zircon-type AsLuO4 by DFT-PBEsol (remark: without LO-TO splitting) => highest-frequency Γ mode without LO–TO splitting 867 cm-1; vs measured: highest zone-centre phonon = 905 cm⁻¹ (polarised Raman)
hexagonal close-packed Re by PET-OMAD-S (machine-learned potential) (remark: without LO-TO splitting) => highest-frequency Γ mode without LO–TO splitting 147 cm-1
tetragonal AgMo [P4/nmm, No. 129] by PET-OMAD-S (machine-learned potential) (remark: without LO-TO splitting) => highest-frequency Γ mode without LO–TO splitting 254 cm-1
hexagonal LaLuO3 [P-6m2, No. 187] by PET-OMat-S (machine-learned potential) (remark: without LO-TO splitting) => highest-frequency Γ mode without LO–TO splitting 607 cm-1
cubic LiPb2Sn [Fm-3m, No. 225] by DFT-PBEsol (remark: without LO-TO splitting) => highest-frequency Γ mode without LO–TO splitting 166 cm-1
chalcopyrite ZnSnP2 [I-42d] by PET-OMAD-S (machine-learned potential) (remark: without LO-TO splitting) => highest-frequency Γ mode without LO–TO splitting 346 cm-1
B2 CoAl [Pm-3m], at 3 GPa by DFT-PBEsol (remark: without LO-TO splitting) => highest-frequency Γ mode without LO–TO splitting 351 cm-1
rutile MgF2 [P42/mnm], +1% uniaxial strain along [001] by DFT-PBEsol (remark: without LO-TO splitting) => highest-frequency Γ mode without LO–TO splitting 505 cm-1; vs measured: unstrained MgF2 (P42/mnm): highest zone-centre phonon = 515 cm⁻¹ (polarized Raman scattering at room temperature)
zinc-blende BeTe by DFT (LDA) (remark: without LO-TO splitting) => highest-frequency Γ mode without LO–TO splitting 488 cm-1; vs measured: BeTe (F-43m): highest zone-centre phonon = 461 cm⁻¹ (film, Raman scattering)
zinc-blende AlSb, at 6 GPa by DFT (LDA) (remark: without LO-TO splitting) => highest-frequency Γ mode without LO–TO splitting 349 cm-1; vs measured: AlSb (F-43m) at ambient pressure: highest zone-centre phonon = 319 cm⁻¹ (infrared reststrahlen reflectivity)
cubic F2Sr [Fm-3m, No. 225], -0.8% biaxial strain in the (001) plane by DFT-PBEsol (remark: without LO-TO splitting) => highest-frequency Γ mode without LO–TO splitting 292 cm-1; vs measured: unstrained F2Sr (fluorite, Fm-3m): highest zone-centre phonon = 383 cm⁻¹ (300 K)
cubic Al2LiPd [Fm-3m, No. 225] by DFT (LDA) (remark: without LO-TO splitting) => highest-frequency Γ mode without LO–TO splitting 437 cm-1
CsCl-type AlRu, +3% shear strain between [110] and [001] by DFT-PBEsol (remark: without LO-TO splitting) => highest-frequency Γ mode without LO–TO splitting 343 cm-1
hexagonal Lu [P6_3/mmc, No. 194] by PET-OMAD-S (machine-learned potential) (remark: without LO-TO splitting) => highest-frequency Γ mode without LO–TO splitting 112 cm-1
cubic CaO4Zn3 [P-43m, No. 215] by SevenNet-l3i5 (machine-learned potential) (remark: without LO-TO splitting) => highest-frequency Γ mode without LO–TO splitting 486 cm-1
orthorhombic Li2O3Si [Cmc2_1, No. 36] by DFT-PBEsol (remark: without LO-TO splitting) => highest-frequency Γ mode without LO–TO splitting 1013 cm-1